First-principles data

Formula	Space group	Method	Energy of formation [eV per atom]	expt.
GePb$_{3}$C$_{3}$Sn	Pmm2, no. 25	DFT-LDA	1.1	-
fluorite-type SrCl2	Fm-3m	r2SCAN+rVV10+SOC	-2.9	formation enthalpy = -828.7 kJ/mol (298 K, experimental value from the JANAF tables)